Calculated properties

| crystal | space group | system | theory | remark | electron affinity χ [eV] | lab value |
|---|---|---|---|---|---|---|
| MgLiBi | F-43m | (110) surface, 9.3 Å film | rSCAN | doubtful: the cells may differ in a second way, such as a distortion that only some of them made, so their differences needn't come from the stated change | 3.25 | - |
| TiGeO4 | Pmn21 | (100) surface, 8.7 Å film | PBEsol | - | 4.32 | - |
| platinum disulfide (PtS2) | No. 164 | isolated sheet, 1 layer | PBE | - | 4.55 | - |
| ordered In0.5Ga0.5P0.5As0.5(010) | No. 6 | 18.3 Å film | WC | - | 4.10 | - |
| silver oxide (Ag2O) | - | (111)-oriented film, about 8 Å thick | optB86b-vdW | - | 4.59 | - |
| rucklidgeite (PbBi2Te4) | No. 166 | isolated sheet, 2 layers | r2SCAN | - | 4.34 | - |
| BaCl2 | - | (110) film, about 10 Å thick, with Sr for the outermost Ba | HSE06@PBE | - | 1.58 | - |
| tungsten disulfide (WS2) | No. 194 | isolated sheet, 3 layers | PBE+D3(BJ) | - | 3.97 | WS2 (R3m): electron affinity 3.62 eV (film, 1 layer, inverse photoemission with UPS) |
| RbO | Immm | (100) surface, 4.2 Å film | PBEsol | - | 0.89 | - |
| BiSbTe3 | - | Se substituting for Te (next to 2 Bi and 1 Sb) in a sheet, 1 in 12 | optB88-vdW | doubtful | 4.68 | - |
| aluminum chloride (AlCl3) | No. 12 | isolated sheet, 2 layers | PBE+rVV10L | - | 2.43 | - |
| Ga4TeSe3 | P2/m | sheet, 1 layer | r2SCAN+D3(BJ) | doubtful | 3.58 | - |
| 2H-tin disulfide | No. 164 | isolated sheet, 4 layers | HSE06@PBE | - | 4.98 | SnS2 (P-3m1): electron affinity 4.24 eV |
| ordered Cd0.5Zn0.5S(11-20) | No. 156 | 3.9 Å film | HSE06@PBE | - | 3.28 | - |
| Sn2GeSb6Te12 | - | isolated sheet | PBEsol | - | 4.17 | - |
| rock salt magnesium sulfide(001) | No. 225 | 15.7 Å film | r2SCAN+rVV10 | - | 2.39 | - |
| ordered Sc0.75In0.25N(010) | No. 12 | 8.1 Å film | PBE | - | 3.37 | - |
| ordered Sb2S0.5Se0.5Te2 | No. 6 | isolated sheet, 2 layers | HSE06@PBE | doubtful | 4.91 | - |
| ordered Ta0.5Nb0.5P(010) | No. 7 | 14.1 Å film | r2SCAN | - | 3.90 | - |
| SnSi5 | P3m1 | (11-20) surface, 8.0 Å film, hydrogen-capped | PBE | - | 3.52 | - |
| lithium calcium germanate (Li2CaGeO4) | No. 121 | (100) slab, 10.3 Å film | PBE | - | 3.37 | - |
| RbLuOS | R3m | (11-20) surface, 3.7 Å film | HSE06@PBE | - | 1.79 | - |
| Li4PCl(11-20) | No. 166 | 6.3 Å film | PBE0@PBE | - | 2.21 | - |
| Ge2PBr | - | isolated sheet | PBE | - | 4.34 | - |